Computed values

crystal	space group	system	theory	computed bandgap energy [eV]	expt.
ReSSe	P-3m1, No. 164	nanosheet, 1 ML	PBEsol	0.00	bulk ReSSe (alloy, P-1): optical gap = 1.39 eV (exciton peak in optical absorption)
SnGeSiN4 (010)	P2_1/m, No. 11	d_slab = 7.9 Å	PBE	0.20	-